Calculated properties

Compound, Symmetry, System, experimental value, Functional, Remark, Result
LiCo6B4, P-6m2, -, -, DFT (PBE), -, net spin moment 0.12 μ_B/atom
Li2TaPO6, "R-3, rhombohedral", -, -, MACE-MPA-0+D3(BJ) (machine-learned potential), -, G_VRH 121.4 GPa; VRH Young's modulus 297.3 GPa; elastic modulus C11 333.4 GPa; elastic modulus C12 58.01 GPa; elastic modulus C13 132.8 GPa; elastic modulus C33 308.1 GPa
CuInSn2O6, "Pmm2, orthorhombic", -, -, DFT (PBEsol), -, DOS within ~0.2 eV of E_F 0.233 states/eV per atom; DOS spin polarization near E_F -71.72 %; max. atomic spin moment m_s 0.163 μ_B
TiWAl6, "C2/m, monoclinic", -, -, PET-MAD-S 1.6 (machine-learned potential), -, bulk modulus 128 GPa
Ga8P5As3, Pm, -, -, r2SCAN+rVV10, doubtful: it includes the strain energy of another functional's geometry, ΔE_f -0.46 eV/atom
Hf2ZrGeO8, "Amm2, orthorhombic", -, -, r2SCAN+rVV10, -, CBM effective mass 0.74 m0
In6GeS, P-6m2, at 1.5 GPa, -, MACE-MPA-0 (machine-learned potential), -, average volume per atom 29.6 A^3/atom
CdMnSe2, "P-3m1, trigonal", -, -, DFT (r2SCAN), not the ground state, ΔE_f -0.75 eV/atom
rock-salt HgTe, -, -, "HgTe (zincblende, F-43m): band gap = 0.0 eV (298 K, zero-gap, direct)", HSEsol, -, theoretical energy gap 0.00 eV
HfZrC2, "R-3m, rhombohedral", "(0001) biaxial strain, ε_∥ = +3%, ε_⊥ = 0", -, DFT (PBE), -, DOS within ~0.2 eV of E_F 0.149 states/eV per atom; strain energy per atom 38.16 meV atom⁻¹; avg. in-plane stress (+ = tension) 14.91 GPa
SrFe2Mn2O8, "R-3, rhombohedral", -, -, DFT (r2SCAN), -, max. atomic spin moment m_s 3.880 μ_B
β-Ti3Au, -, -0.8% equibiaxial strain in (001), -, EAM (force field), -, strain energy per atom 1.627 meV atom⁻¹; avg. in-plane stress (+ = tension) -1.799 GPa
epsilon-FeSi, -, under 6 GPa pressure, "FeSi (ε, B20, P213) at ambient pressure: band gap = 0.06 eV", DFT (PBE), -, theoretical energy gap 0.15 eV
B2 CoGa, Pm-3m, +0.8% uniaxial strain along [111], -, revPBE+SOC, -, DOS within ~0.2 eV of E_F 0.609 states/eV per atom; Fermi velocity averaged over the Fermi surface 2.516 10⁵ m/s
scheelite SrWO4, -, -, -, DFT (PBEsol), doubtful, m_h* (harmonic average over directions) 2.406 m0
Zn3S2Se, P3m1, P3m1 order with 33% unlike pairs, -, DFT (PBEsol), -, theoretical energy gap 1.53 eV
SiGe, "R-3m, rhombohedral", +1% [11-20] uniaxial strain, -, PET-OMat-S (machine-learned potential), -, lowest zone-center optical phonon frequency (negative if imaginary) 76.80 cm⁻¹
MgZnCl4, "I4_1/amd, tetragonal", -, -, PET-MAD-S 1.6 (machine-learned potential), -, ΔE_f -1.34 eV/atom
t-HfO2, -, -, "HfO2 (monoclinic, P21/c): smallest direct gap = 5.61 eV (powder, 300 K, diffuse reflectance)", DFT (r2SCAN), -, theoretical minimum direct band gap 5.382 eV
Y2ScInN4, "I4/mmm, tetragonal", -, -, DFT (PBE), -, bulk modulus 161 GPa
Ni3Au3Sn2, R-3m, +1% biaxial strain in the (10-10) plane, -, DFT (PBEsol), -, average volume per atom 15.9 A^3/atom
Ti2MoRu, "P4/mmm, tetragonal", -, -, DFT (r2SCAN), -, DOS within ~0.2 eV of E_F 0.713 states/eV per atom; Fermi velocity averaged over the Fermi surface 5.416 10⁵ m/s
AgNiAsCl, "R3m, rhombohedral", -, -, DFT (PBEsol), -, ΔE_f -0.15 eV/atom
beta-SnS, Cmcm, +1.2% uniaxial strain along [001], "unstrained SnS (herzenbergite, Pnma): density = 5.2 g/cm³ (from X-ray cell)", rev-vdW-DF2, -, lattice constant a 4.063 Å; unit-cell edge length b 11.50 Å; length of lattice vector c 4.151 Å; mass density 5.165 g/cm3; mean NN distance 2.601 Å; distance from sulfur to the closest atom in its first coordination shell 2.601 Å
CsVMo2O8, P-3m1, -, volume = 18.45 Å³/atom (diffraction), DFT (PBEsol), -, average volume per atom 18.4 A^3/atom
ZnSiN2, "R3m, rhombohedral", under 3 GPa pressure, -, PBE+D3(BJ), -, theoretical energy gap 0.77 eV
Ta3VO10, "Pm, monoclinic", -, -, DFT (PBEsol), -, ΔE_f -2.74 eV/atom
WMoSeTe3, P3m1, "+1% biaxial strain in the (0001) plane, other dimensions held", -, rev-vdW-DF2, -, CBM effective mass 0.81 m0
ZrHf2C2Si, "P3m1, trigonal", -, -, DFT (PBE), -, DOS within ~0.2 eV of E_F 0.259 states/eV per atom
Nb4AsP3, "Cm, monoclinic", -0.8% equibiaxial strain in (100), -, DFT (PBE), -, average volume per atom 16.3 A^3/atom
Sn2Ge3Si3, "Cm, monoclinic", -0.5% [100] uniaxial strain, -, DFT (PBE), -, DOS within ~0.2 eV of E_F 0.036 states/eV per atom; strain energy per atom 0.263 meV atom⁻¹; longitudinal stress in uniaxial tension (+) or compression (−) -0.592 GPa
BiAs, R3m, -, -, PET-OMAD-S (machine-learned potential), -, average volume per atom 27.4 A^3/atom